Calculated properties

Within evGW0@r2SCAN, 2H-tungsten diselenide is found to have a computed smallest direct gap of 2.024 eV. When it is measured, the smallest direct gap is 1.62 eV (spectroscopic ellipsometry).